2H-WTe2 was studied in rev-vdW-DF2, where its volume equals 25.6 Å³/atom. Within LDA, a nanosheet of ordered W0.5Mo0.5O3 (#38) (3 layers) is found to have a computed band gap of 0.00 eV. A neutral selenium antisite on the sulfur site (SeS) (site 2 of 4) in Mo3WS4Se4 (#6) (24-atom cell) was studied in LDA, where its computed widest gap near the Fermi level equals 0.667 eV and its computed gap between filled and empty levels equals 0.667 eV. 2H-MoTe2 was studied in LDA, where its mean electron effective mass equals 0.48 m_e. Within PBE, the (11-20) surface of Al3As2Sb (P3m1) (4.2 Å film) is found to have an electron affinity of 3.68 eV. A neutral hafnium-site vacancy (VHf) (site 3 of 3) in ordered Hf0.75Zr0.25 (#25) (32-atom cell, Hf-rich) was studied in MACE-MPA-0 (machine-learned potential), where its formation energy equals 2.43 eV. Within LDA, Zn2CdSe3 (#156) is found to have a lattice constant a of 4.037 Å and a lattice constant c of 9.983 Å. Within PW91, ordered Ge1.5Sn1.5N4 (#174) is found to have a computed widest gap near the Fermi level of 0.667 eV and a computed gap between filled and empty levels of 0.667 eV. Within RPBE, the (101) Pb2Rh surface (#140) (4.4 Å film) (remark: doubtful: it includes the strain energy of another functional's geometry) is found to have a surface energy of 0.43 J/m2. Within r²SCAN+D3(BJ), Ga4TeSeS2 (#156) is found to have a computed widest gap near the Fermi level of 0.821 eV and a computed gap between filled and empty levels of 0.821 eV. Within PBEsol, a neutral boron antisite on the phosphorus site (BP) (next to 3 B and 1 Ga) in GaBP2 (#156) (36-atom cell) is found to have a mean outward shift of the defect site's first shell of neighbours of -0.220 Å and a largest shift of a host atom of 0.333 Å. Sn2Co (#140) was studied in PBE (remark: doubtful: it includes the strain energy of another functional's geometry), where its formation energy equals 0.17 eV/atom. ZrHf5N6 (#189) was studied in PET-MAD-S 1.6 (machine-learned potential), where its bulk modulus equals 215 GPa. Within rSCAN, ordered Al0.25Ga0.75N (#215) (remark: doubtful: it includes the strain energy of another functional's geometry) is found to have an energy of mixing from GaN and AlN in the F-43m structure of 0.747 meV/atom. Within PBE, manganese replacing nickel (MnNi) (next to 12 Ni) in Ni3Fe2 (#166) (16.7% Mn) is found to have a lattice constant a of 2.511 Å, a lattice constant c of 31.09 Å, a mean distance from the doped site to its 12 nearest neighbours of 2.510 Å and a change in volume per atom of 0.468 %. Within LDA, alpha-Ti (P63/mmc) is found to have a density of states within about 0.2 eV of the Fermi level of 1.058 states/eV per atom and a mean Fermi velocity of 2.768 10⁵ m/s. Within PBEsol, a neutral tellurium-site vacancy (VTe) (site 2 of 3) in a sheet of GeSc2SeTe3 (28-atom cell) (remark: doubtful) is found to have a work function of 5.55 eV. Within PBEsol, CuZnCd2Mg2O6 (#8) is found to have a formation energy of -1.52 eV/atom. Hafnium replacing niobium (HfNb) in hexagonal NbB2 (under +1.2% of biaxial strain in the (0001) plane, 1 in 8) was studied in PET-OMAD-S (machine-learned potential), where its substitution energy equals -0.95 eV. A nanosheet of SnSSe (#12) (2 layers) was studied in HSE06@PBE, where its computed smallest direct gap equals 1.730 eV. the (0001) hexagonal close-packed La surface (12.1 Å film) was studied in PBE, where its surface energy equals 0.70 J/m2. The (010) surface of BeZn2S2Te (Imm2) (5.9 Å film) was studied in PBEsol, where its computed smallest direct gap equals 1.697 eV. Within PBE+D3(BJ), a nanosheet of HfSTe (#186) (1 layer) (remark: doubtful: the gap is so narrow that the bands may be crossed or inverted) is found to have a computed band gap of 0.06 eV. the (100) CuMgO2 surface (#31) (8.3 Å film) was studied in PBEsol, where its density of states within about 0.2 eV of the Fermi level equals 0.552 states/eV per atom, its spin polarisation near the Fermi level equals -34.31 % and its largest spin moment on one atom equals 0.365 μB. Within PBE, the (001) ZrHf2C3 surface (#71) (19.5 Å film) (remark: doubtful: it includes the strain energy of another functional's geometry) is found to have a surface energy of 3.65 J/m2. Within SevenNet-0 (machine-learned potential), NbAlMg2O6 (#146) is found to have a shear modulus (Hill average) of 73.59 GPa, a Young's modulus (Hill average) of 191.1 GPa, an elastic constant C11 of 286.9 GPa, an elastic constant C12 of 124.9 GPa, an elastic constant C13 of 89.97 GPa and an elastic constant C33 of 250.2 GPa. Within r2SCAN, aluminum replacing titanium (AlTi) in TiO2 (#180) (1 in 9) is found to have a net spin moment of the cell of 1 μB and a largest spin moment on one atom of 0.167 μB. the (11-20) Ga2In3P3As2 surface (#160) (8.2 Å film) was studied in LDA, where its computed smallest direct gap equals 1.167 eV. As measured, bulk SnS2 (4-layer polytype, P63mc) has a band gap of 2.22 eV (optical absorption). Within HSE06@PBE, a sheet of 4H-SnS2 (P63mc) (1 layer) is found to have a computed band gap of 2.38 eV. Within MACE-MPA-0+D3(BJ) (machine-learned potential), Sn2SiGeO8 (#44) is found to have an elastic Debye temperature of 586.9 K. In experiments on Ga2CdSe4 (I-4), the volume is 25.28 Å³/atom (diffraction). Within PBEsol, Ga2CdSe4 (#111) is found to have a volume of 25.3 Å³/atom. As measured, SnAg3 (Pmmn) has a formation enthalpy of -16.7 kJ/mol, or -0.0433 eV/atom (ε, 298 K, nominal composition Ag0.744Sn0.256, tin solution calorimetry). Within PBEsol, orthorhombic SnAg3 is found to have a formation energy of -0.05 eV/atom.